Within PBE+D3, Zn$_{3}$SeTe$_{2}$ [P3m1] is found to have an atomic volume of 27 Å3/atom. Within PET-OMat-S (machine-learned potential), Ni$_{4}$AuCuSn$_{2}$ [R$\bar{3}$m] (-0.75% uniaxial deformation along [11$\bar{2}$0]) is found to have an atomic volume of 14 Å3/atom. Within DFT (PBE), Ba$_{2}$ScTe$_{3}$F [I4mm] (external pressure of 3 GPa) is found to have an atomic volume of 33 Å3/atom. Within GFN1-xTB (tight binding), ordered Sn$_{0.5}$Ge$_{0.5}$ [R3m] is found to have an atomic volume of 29 Å3/atom. Ba$_{2}$SrHfTi$_{2}$O$_{9}$ [Cmmm] (ε$_{biax}$ = -2% in the (001) plane) was studied in DFT (PBE), where its atomic volume equals 13 Å3/atom. Within DFT (PBEsol), SrCaZr$_{2}$O$_{6}$ [P4/mmm] is found to have an atomic volume of 14 Å3/atom. Within r2SCAN+D3(BJ), InGa$_{6}$Sb$_{7}$ [Imm2] is found to have an atomic volume of 29 Å3/atom. Within DFT-LDA, Ga$_{7}$CCl$_{12}$ [R$\bar{3}$] is found to have an atomic volume of 20 Å3/atom. Within DFT (r2SCAN), Cd$_{2}$HgSTe$_{2}$ [Imm2] (-1.6% uniaxial deformation along [001]) is found to have an atomic volume of 32 Å3/atom. Within DFT (PBE), Zr$_{3}$MoC$_{4}$ [C2/m] (+1.5% uniaxial deformation along [001]) is found to have an atomic volume of 12 Å3/atom. Within DFT (PBE), V$_{4}$Co$_{7}$Ge$_{6}$ [Im$\bar{3}$m] is found to have an atomic volume of 13 Å3/atom. Within SevenNet-l3i5 (machine-learned potential), Co$_{2}$ZrSi$_{2}$ [I4/mmm] (ε$_{biax}$ = -1% in the (110) plane) is found to have an atomic volume of 13 Å3/atom. Experiment gives HMnO2 (P21/c) a volume of 8.45 Å³/atom (diffraction). gamma-HMnO$_{2}$ [P2$_{1}$/c] was studied in PBE+U, where its atomic volume equals 9 Å3/atom. In2AlNAs2 [Cm] was studied in DFT (PBE), where its atomic volume equals 22 Å3/atom. Within DFT (PBEsol), PbSnMgS$_{3}$ [I4mm] is found to have an atomic volume of 23 Å3/atom. Within DFT (r2SCAN), PbZn2PSb [P4mm] is found to have an atomic volume of 25 Å3/atom. Within GFN1-xTB (tight binding), HfTi$_{5}$N$_{6}$ [P$\bar{1}$] (ε$_{biax}$ = -2.4% in the (100) plane) is found to have an atomic volume of 9 Å3/atom. Within DFT (PBEsol), ordered AlAs$_{0.8}$Sb$_{0.2}$ [R3m] (-0.8% uniaxial deformation along [0001]) is found to have an atomic volume of 24 Å3/atom. Within PET-MAD-S 1.6 (machine-learned potential), Sc6GaN7 [Immm] (+1% biaxial strain in the (100) plane) is found to have an atomic volume of 11 Å3/atom. InAlSe$_{3}$ [R$\bar{3}$c] (external pressure of 4 GPa) was studied in PET-OMat-S+D3(BJ) (machine-learned potential), where its atomic volume equals 21 Å3/atom. Within EAM (force field), TiCuAl$_{2}$ [P4/mmm] (remark: doubtful: it relaxed to a cell whose proportions differ from the given one's by over 8%) is found to have an atomic volume of 16 Å3/atom. Within SevenNet-0 (machine-learned potential), PtPd$_{5}$Si$_{3}$ [Amm2] (+0.75% uniaxial deformation along [001]) is found to have an atomic volume of 15 Å3/atom. ordered Mg$_{3}$Sb$_{1.5}$As$_{0.5}$ [R$\bar{3}$m] (external pressure of 1 GPa) was studied in DFT (r2SCAN), where its atomic volume equals 27 Å3/atom. Within DFT (PBEsol), CaCu5-type LaCu$_{5}$ [P6/mmm] is found to have an atomic volume of 15 Å3/atom.